First-principles data

1. Na3MoO3F3 in R3, no. 146, biaxially strained by -3% in the (0001) plane: DFT-PBEsol lowest optical-branch frequency at the BZ center (negative for an imaginary mode) 131.1 1/cm, mean high-frequency relative permittivity 2.579, directionally averaged long-wavelength refractive index 1.606, linear birefringence (e-ray index minus o-ray index) -0.095
2. Sc4In3N7 in R3m, no. 160, ε_[0001] = -3%, uniaxial: DD-r2SCANH calculated smallest valence-to-conduction band gap at the same k-point 2.670 eV
3. AsSeI in P3m1, no. 156: rev-vdW-DF2 lowest optical-branch frequency at the BZ center (negative for an imaginary mode) 79.90 1/cm, lattice thermal conductivity perpendicular to the c axis at 300 K 3.659 W/(m·K)
4. NiAl2 in P21/m, no. 11: DFT-HSE06 DOS within ~0.2 eV of EF 0.334 states/eV per atom
5. NaSrInF6 in P312, at 5 GPa: DFT-PBEsol (remark: without LO-TO splitting) ω_max(Γ) 517 1/cm
6. LiNbRhIn in F-43m, no. 216: DFT-PBEsol electron effective mass 0.31 m_0
7. ScAsO4 in P2/c, no. 13: DFT-HSE06 calculated energy gap 4.58 eV
8. Ag2SnSb2 in R-3m: DFT-PBEsol cell volume per atom 23.7 Å^3/atom
9. GdGaO3 in R3c, no. 161: DFT-PBEsol density 8.139 g/cc, average nearest-neighbor distance 2.012 Å, unit cell dimension a 5.442 Å, lattice parameter c 13.12 Å, Ga–neighbour distance averaged over the 6 closest atoms 1.976 Å, Gd–neighbour distance averaged over the 6 closest atoms 2.379 Å
10. NiCu2 in C2/m, no. 12: DFT-HSE06 DOS within ~0.2 eV of EF 0.313 states/eV per atom
11. Cu2GeS3 in Imm2, +1.2% uniaxial strain along [001]: DFT-PBEsol lowest optical-branch frequency at the BZ center (negative for an imaginary mode) 68.82 1/cm
12. Sc2SbSe in P4/mmm, no. 123, in the unit cell of Sc2AsSe: TM DOS within ~0.2 eV of EF 0.381 states/eV per atom, average band velocity magnitude at EF 6.329 10⁵ m/s
13. CsGaC2S6 in R-3, no. 148: HSE12s calculated smallest valence-to-conduction band gap at the same k-point 1.771 eV
14. Ba2Cd6BiSb in Amm2, no. 38: DFT-PBEsol Debye temperature from elastic constants 170.6 K
15. In2GaP3 in I-4m2, no. 119, biaxially strained by -0.75% in the (001) plane: PET-OMAD-S (machine-learned potential) strain-induced change in total energy 0.805 meV/atom, mean in-plane stress σ∥ (positive = tensile) -0.734 GPa
16. ZnP2 in I4122, no. 98: PET-MAD-S 1.6 (machine-learned potential) G_VRH 38.82 GPa, Hill Young's modulus EH 95.11 GPa, elastic modulus C11 80.89 GPa, elastic modulus C12 48.34 GPa, elastic modulus C13 34.75 GPa, elastic modulus C33 125.2 GPa; vs experiment: ZnP2 (P43212): shear modulus = 39.3 GPa (by ultrasound, on a single crystal)
17. ZnRhF6 in R-3, no. 148, biaxially strained by +2.4% in the (0001) plane: DFT-PBEsol lowest optical-branch frequency at the BZ center (negative for an imaginary mode) 116.0 1/cm
18. TiAlTa2C4 in P2/m, no. 10: DFT-PBEsol bulk modulus 283 GPa
19. CaCP2 in R-3m, no. 166: DFT-PBEsol E_form 0.03 eV/atom
20. bridgmanite (MgSiO3) in Pnma: SCAN+rVV10 E_form -3.01 eV/atom; vs experiment: formation enthalpy = -1450 kJ/mol (perovskite, 298 K)
21. SrMgPdGe2 in F222, no. 22: r2SCAN+rVV10 cell volume per atom 20.5 Å^3/atom
22. Co2CuAl in Fm-3m, no. 225, in the unit cell of Rh2CuAl: DFT-HSE06 (remark: doubtful) lowest optical-branch frequency at the BZ center (negative for an imaginary mode) 179.5 1/cm
23. K2MgGeSe3S in Cm, no. 8: DFT-PBEsol E_form -0.98 eV/atom
24. Cs3RbTe2 in P-4m2, +0.75% biaxial strain in the (001) plane: r2SCAN+D3(BJ) (remark: without LO-TO splitting) ω_max(Γ) 82 1/cm